MACE-MPA-0 (machine-learned potential) gives Bi5SbAs3Se3 in Cm (remark: doubtful: it relaxed to a cell whose proportions differ from the given one's by over 8%) an atomic volume of 28.7 A^3/atom.

HSE06+D3(BJ) gives tetragonal Hf3Te2 in I4/mmm (+0.75% equibiaxial strain in (001)) an atomic volume of 23.0 A^3/atom.

As measured, unstrained MgTe (P63mc) has a volume of 32.42 Å³/atom (diffraction). PET-OMat-S (machine-learned potential) gives zincblende MgTe (-0.8% equibiaxial strain in (001)) an atomic volume of 34.4 A^3/atom.

WC predicts that triclinic Hf3Sr3Sb2P4 in P-1 has an atomic volume of 24.1 A^3/atom.

MACE-MPA-0 (machine-learned potential) gives monoclinic ordered Hg0.25Zn0.75S in Cm (at 0.5 GPa) an atomic volume of 21.7 A^3/atom.

DFT-r2SCAN gives IrCuIn4 in P4/mmm an atomic volume of 21.1 A^3/atom.

DFT-r2SCAN gives tetragonal Zn3BeS4 in I-42m an atomic volume of 18.1 A^3/atom.

Experimentally, unstrained SiS2 (I-42d) has a volume of 21.34 Å³/atom (diffraction). DFT-r2SCAN gives SiS2 in Pna21 (+1.5% biaxial strain in the (001) plane) an atomic volume of 22.8 A^3/atom.

BEEF-vdW gives cubic PbZr3Sr4O12 in Im-3m an atomic volume of 14.9 A^3/atom.

HISS predicts that orthorhombic Ba3SSe2 in Immm has an atomic volume of 35.1 A^3/atom.

DFT-PBEsol gives Cd2Hg2ZnS5 in I-4m2 (-0.5% biaxial strain in the (001) plane) an atomic volume of 23.7 A^3/atom.

DFT-r2SCAN predicts that monoclinic Bi2Sc6SbS3 in C2/m has an atomic volume of 21.7 A^3/atom.